Task: estimate the MACE-MPA-0 (machine-learned potential) result for CaNbO3 (R3c).
Answer: B_0 174 GPa

Q: What does HSE12s give for BaMgCu2P2 (P-3m1) ((11-20) in-plane biaxial strain of +0.5%)?
A: The atomic volume is 19 Å³ per atom.

Task: estimate the BLYP result for Pb4SSe2Te (P4/mmm).
Answer: calculated E_g (direct) 0.529 eV

Q: What does PET-OMat-S (machine-learned potential) give for Sr2IrRuFe2Si4 (C222)?
A: The ΔH_f is -0.6 eV per atom.

Q: What does r²SCAN+D3(BJ) give for chalcopyrite MgSiP2 (-2% strain applied along the [110] axis)?
A: The calculated bandgap energy is 1.7 eV.
When unstrained MgSiP2 (chalcopyrite, I-42d) is measured, the band gap is 2.34 eV (UV-vis-NIR transmittance).

Task: estimate the DFT-PBEsol result for SrSiAs2 (I-42d) (remark: without LO-TO splitting).
Answer: highest optical phonon frequency at Γ 402 1/cm

Q: What does DFT (r2SCAN) give for La3Y3InGa2Ge3 (C2)?
A: The atomic volume is 26 Å³ per atom.

Task: estimate the DFT (r2SCAN) result for ζ′-Au5Sn (pressurized to 10 GPa).
Answer: relative change in volume ΔV/V_0 -6.162 %